First-principles data

[r²SCAN+U] orthorhombic Cu2O5S (Fddd): largest atomic moment = 0.69 μB, lead of parallel spins over the best other order = -10 meV per magnetic atom [lab value: Cu2O5S (monoclinic dolerophanite, C2/m): ordered moment 0.86 μB (for Cu, 1.5 K, neutron powder diffraction)]